Y2ScInN4 [#12] by DFT (PBE) -> electron effective mass 0.38 electron masses
ordered In0.5Al0.5P [#156], [1-100] axis strained uniaxially by +2% by DFT (PBEsol) -> hole mass (harmonic mean over directions) 0.263 m_e, energy relative to the unstrained cell 2.781 meV/atom, uniaxial stress, positive in tension 2.047 GPa
Ta2S5 [#55] by DFT (PBE) -> volume 27 Å³ per atom
ordered MoS1.75Se0.25 [#6], [010] axis strained uniaxially by +0.75% by GFN1-xTB (tight binding) (remark: doubtful: it relaxed to a cell whose proportions differ from the given one's by over 8%) -> energy relative to the unstrained cell 0.436 meV/atom, uniaxial stress, positive in tension 0.995 GPa
Mo4SSeTe6 [#156] by DFT (LDA) (remark: doubtful: it includes the strain energy of another functional's geometry) -> formation energy -0.4 eV per atom
rock-salt NaBr [Fm-3m] by GW (G0W0 from PBEsol) -> calculated band gap 6.7 eV; vs experimental value: band gap 7.1 eV
Hg5S4Se [I-4m2] by DFT (LDA) -> formation energy -0.3 eV per atom
RbCdF3 [#221], -1.5% (110) biaxial strain by RPBE -> energy relative to the unstrained cell 2.475 meV/atom, mean in-plane stress, positive in tension -1.205 GPa
NiCuAl2 [#65] by EAM (force field) -> bulk modulus 83 GPa
AuCu2Cl3 [#156] by DFT (PBEsol) -> formation energy -0.2 eV per atom
HfTiBr5Cl3 [#1], +3% (001) biaxial strain by PBE+D3(BJ) -> longest distance from Cl to its first shell of neighbours 2.589 Å, strain normal to the (001) plane -2.008 %
NaVO2 [C2/m], +0.8% biaxial strain in the (100) plane by DFT (PBEsol) -> lattice constant a 5.052 Å, lattice constant b 2.928 Å, lattice constant c 5.744 Å, density 4.353 g/cm³, mean distance to the nearest neighbour 2.093 Å, shortest distance from Na to its first shell of neighbours 2.329 Å; vs experimental value: NaVO2 (C2/m): a = 5.222, b = 2.975, c = 5.649 Å (powder, 20 K, diffraction, on the paper's own axes)
Al4SbPAs2 [#6], -3% (001) biaxial strain by GFN1-xTB (tight binding) (remark: without LO-TO splitting) -> highest zone-center phonon 445 cm⁻¹
PdPBr [P212121], -1.5% biaxial strain in the (100) plane by DFT (PBE) -> longest distance from Pd to its first shell of neighbours 2.633 Å, strain normal to the (100) plane 0.940 %
Ba2ZrTiO6 [#38] by DFT (PBE) (remark: without LO-TO splitting) -> highest zone-center phonon 681 cm⁻¹
BaBi2Te4, sheet by DFT (r2SCAN) -> mean in-plane Young's modulus of the sheet 62.39 N/m